Simulation summary

| Crystal | Symmetry | Case | Theory | Remark | Result | observed |
|---|---|---|---|---|---|---|
| KTl2PdCl5 | P4/mmm | transition: Néel | PBE force theorem, Monte Carlo | - | Néel temperature T_N from force-theorem exchange parameters 81 K | - |
| Ba2IrH5 | Pmn21 | - | DFT (r2SCAN) | - | volumetric mass density 5.95 g/cm³; energy above the convex hull of competing phases 3 meV/atom; E_coh 3.53 eV atom⁻¹ | - |
| V2O3 (vanadium(III) oxide) | Pbcn, orthorhombic | - | r2SCAN+U | the magnetic order is undecided | site magnetic moment (max.) 1.55 Bohr magnetons; saturation magnetic polarisation J_s 0.95 T; energy of the lowest non-ferromagnetic order relative to the ferromagnetic state 0.0 meV per magnetic atom | V2O3 (monoclinic, C2/c): ordered moment 1.2 μB (for V, antiferromagnetic phase) |
| Co2H | I41/amd | - | DFT (r2SCAN) | - | atomic volume 8 Å³ per atom | - |
| alpha-titanium sesquioxide | - | - | DFT (PBE) | - | atomic volume 11 Å³ per atom | volume 10.53 Å³/atom (diffraction) |
| Na2Mn2Si2O7 | C2, monoclinic | - | DFT (r2SCAN) | - | magnetic moment 0.0 μB per atom | - |
| CoS3 | Pnnm, orthorhombic | - | r2SCAN+rVV10 | - | atomic volume 15 Å³ per atom | - |
| AgAuI2 | P42/m, tetragonal | - | hybrid DFT (HSE06) | - | theoretical band gap 3.5 eV | - |
| cadmium metagermanate ilmenite | R-3, rhombohedral | - | DFT (r2SCAN) | - | atomic volume 11 Å³ per atom | CdGeO3 (C2/c): volume 12.98 Å³/atom (diffraction) |
| AgNi2Cl7 | P2/c, monoclinic | - | DFT (r2SCAN) | - | formation energy -0.7 eV atom⁻¹ | - |
| K2NaMoF6 | Fm-3m, cubic | - | DFT (r2SCAN) | - | theoretical band gap 3.0 eV | - |
| NaLi2MoF6 | R3 | - | r2SCAN+U | the magnetic order is undecided | magnetic moment 0.3 μB per atom | - |
| CsHfF5 | Cmm2, orthorhombic | - | PBE0 | - | theoretical band gap 8.8 eV | - |
| VO (vanadium monoxide) | Cmcm, orthorhombic | - | DFT (r2SCAN) | - | site magnetic moment (max.) 1.97 Bohr magnetons; saturation magnetic polarisation J_s 0.00 T; energy of the lowest non-ferromagnetic order relative to the ferromagnetic state -500 meV per magnetic atom | - |
| Li5Zr6As8 | R-3m, rhombohedral | - | DFT (r2SCAN) | - | volumetric mass density 5.63 g/cm³; energy above the convex hull of competing phases 40 meV/atom; E_coh 4.51 eV atom⁻¹; DOS at the Fermi level 0.38 per eV per atom | - |
| CaEu3Ni4 | P3m1, trigonal | - | DFT (r2SCAN) | the magnetic order is undecided | magnetic moment 2.7 μB per atom | - |